Benchmark for Nb5Pt3O (P63/mcm)

Band gap
- calculated, r2SCAN: 0.00 eV
- expt.: 0 eV (a metal, no gap)